First-principles data

| Compound | Space group | System | Theory | Remark | Result | experiment |
|---|---|---|---|---|---|---|
| Fe2CoCu | Cmmm | - | MACE-MPA-0 (machine-learned potential) | - | compression modulus 161 GPa | - |
| SrCaHfNbO6 | F-43m | - | r²SCAN | - | density of states within about 0.2 eV of the Fermi energy 0.226 states/eV per atom | - |
| Ba2IrO4 | I4/mmm | - | r²SCAN | without LO-TO splitting | highest optical phonon frequency at Γ 573 cm⁻¹ | - |
| ordered Sn0.5Si0.5C | P3m1 | P3m1-ordered, unlike-pair fraction 38% | PET-MAD-S 1.6 (machine-learned potential) | - | enthalpy of formation 0.37 eV per atom | - |
| MoRu | R-3m | - | r²SCAN | doubtful: it includes the strain energy of another functional's geometry | enthalpy of formation 0.17 eV per atom | - |
| B20 MnSi | P2_13 | +2% uniaxial strain parallel to [110] | GGA-PBE | - | average volume per atom 11.7 Å3/atom | unstrained MnSi (P213): volume = 11.84 Å³/atom (diffraction) |
| RhCoAs | Pnma | +3.6% uniaxial strain parallel to [010] | MACE-MPA-0 (machine-learned potential) | - | average volume per atom 13.3 Å3/atom | unstrained RhCoAs (Pnma): volume = 12.99 Å³/atom (diffraction) |
| BAlN2 | P3m1 | - | GW (G0W0@PBEsol) | - | computed direct band gap 6.618 eV | - |